divanadium pentoxide (space group Pnma, No. 62) by r2SCAN meta-GGA => theoretical min. direct gap 2.420 eV; vs experimental value: V2O5 (Pmmn): smallest direct gap = 2.3 eV (powder, diffuse reflectance)
Si4CSn3 (space group Pmm2, No. 25), +1% biaxial strain in the (001) plane by GFN1-xTB (tight binding) => strain-induced change in total energy 1.260 meV per atom, half-trace of the in-plane stress tensor (compression negative) 1.067 GPa
MgCu2TiTe4 (space group I-42m, No. 121) by PET-OMat-S+D3(BJ) (machine-learned potential) => average volume per atom 27.9 Å3/atom
Mg2Ti2Ir2InAl (space group P-4m2, No. 115), +1% biaxial strain in the (001) plane by LAK => directionally averaged hole effective mass (harmonic mean) 0.653 m0, median optical excitation energy 2.842 eV
hexagonal diamond elemental silicon by vdW-DF3-opt1 => me* 0.27 m0; vs experimental value: Si (phase not stated): electron mass = 0.19 m_e (light electrons (smaller of two masses))
PdAuBi2 (space group P-3m1, No. 164), at 2 GPa by DFT-LDA => theoretical bandgap energy 0.00 eV
SrSnS3 (space group Cmcm, No. 63) by DFT (PBEsol) => bulk modulus B0 62 GPa
CrPd2Zn6 (space group C2/m) by PBEsol+DMFT => largest lasting magnetic moment of any d shell in the paramagnetic regime 3.862 μ_B, largest instantaneous d-shell moment m_inst 3.998 μ_B
TiGa7 (space group Fm-3m, No. 225) by PBEsol+SOC => DOS near EF (about ±0.2 eV) 0.527 states/eV per atom
TiSnSSe3 (space group Cm, No. 8), +1% biaxial strain in the (100) plane by rev-vdW-DF2 => average volume per atom 23.9 Å3/atom
Pd6BBi2 (space group Fm-3m) by LAK => average volume per atom 18.1 Å3/atom
K2SrCd2Te4 (space group C2/m, No. 12), -1.6% biaxial strain in the (010) plane by DFT-LDA => theoretical min. direct gap 1.067 eV
Ti6TeS (space group Pm) by HSE06 hybrid DFT => theoretical bandgap energy 0.00 eV
C18H14N2S4 (space group P21/c), +1% biaxial strain in the (100) plane by r²SCAN+D4 (remark: doubtful) => directionally averaged hole effective mass (harmonic mean) 5.492 m0
SbSe2 (space group Pa-3, No. 205) by r²SCAN+rVV10 => DOS near EF (about ±0.4 eV) 0.752 states/eV per atom
KSnAs (space group P63mc), +2% biaxial strain in the (10-10) plane by PET-MAD-S 1.6 (machine-learned potential) => strain-induced change in total energy 4.163 meV per atom, half-trace of the in-plane stress tensor (compression negative) 1.026 GPa
Fr2CuCl5 (space group P4/mmm, No. 123) by r2SCAN meta-GGA (remark: doubtful: the average over energy may be far from the value at the Fermi level itself, and can even change the other way) => DOS near EF (about ±0.2 eV) 0.364 states/eV per atom
HfFePd6 (space group P4/mmm) by HSE06 hybrid DFT => total magnetic moment per atom 0.56 μ_B/atom
Ta4Ni (space group I4/m, No. 87) by HSEsol => average volume per atom 16.3 Å3/atom
potassium chloroaurate (space group P21/c, No. 14), +2.4% uniaxial strain along [010], other dimensions held by WC => me* 1.00 m0
LiSmPd2P2 (space group P-3m1), +1.2% uniaxial strain along [1-100] by DFT (PBEsol) => DOS near EF (about ±0.2 eV) 1.685 states/eV per atom, spin polarization near EF 71.34 %, maximum atom-resolved spin moment 5.314 μ_B, strain-induced change in total energy 0.779 meV per atom, σ (uniaxial, tension positive) 1.333 GPa
LuIrAl (space group P-62m, No. 189) by r2SCAN meta-GGA => DOS near EF (about ±0.2 eV) 0.559 states/eV per atom
Hf4ZrRh (space group P4/mmm, No. 123) by MS2 => theoretical bandgap energy 0.00 eV
TiMo3W2PtCu (space group Pm, No. 6) by PET-OMat-S (machine-learned potential) => formation energy -0.02 eV atom⁻¹
C2H4N4 (space group P21/c, No. 14), at 0.5 GPa by DFT-LDA => me* 1.18 m0
AgCdSbS4 (space group C2, No. 5), C2 order by DFT (PBEsol) => ΔE relative to the I-4 configuration 135.2 meV per atom
BaLaAlS4 (space group P21/m, No. 11) by MS2 (remark: doubtful: it includes the strain energy of another functional's geometry) => formation energy -2.01 eV atom⁻¹
La2Pt (space group Pnma, No. 62) by PET-MAD-S 1.6 (machine-learned potential) => bulk modulus B0 53 GPa
TaSn3Se8 (space group P3m1, No. 156) by DFT-LDA => theoretical bandgap energy 0.00 eV
elemental iron (space group Fm-3m, No. 225), +1% uniaxial strain along [111] by r2SCAN meta-GGA (remark: doubtful) => average volume per atom 12.4 Å3/atom; vs experimental value: unstrained Fe (Fm-3m): volume = 11.58 Å³/atom (diffraction)
NiAg2Cu4 (space group R3m, No. 160) by r2SCAN meta-GGA => DOS near EF (about ±0.2 eV) 0.404 states/eV per atom, spin polarization near EF -25.98 %, maximum atom-resolved spin moment 0.510 μ_B
Cs2CrF4 (space group I4/mmm, No. 139) by DFT-LDA (remark: not the ground state) => maximum atom-resolved spin moment 3.910 μ_B